Calculated properties

rhombohedral silver copper sulfide (AgCu3S2) [R-3m] was studied in LAK (remark: doubtful: it includes the strain energy of another functional's geometry), where its heat of formation equals -0.09 eV per atom.
Ni2SSe [P-4m2] was studied in r2SCAN, where its near-Fermi-level density of states (DOS, window half-width ≈ 0.4 eV) equals 0.648 states/eV per atom.
Co4Mn3 [R-3m] was studied in r2SCAN, where its near-Fermi-level density of states (DOS, window half-width ≈ 0.2 eV) equals 1.551 states/eV per atom.
In the lab, unstrained CuH (P63mc) shows a volume of 8.36 Å³/atom (diffraction). CuH [P63mc] (+2.4% biaxial strain in the (0001) plane) was studied in LDA, where its volume per atom equals 7.6 A^3/atom.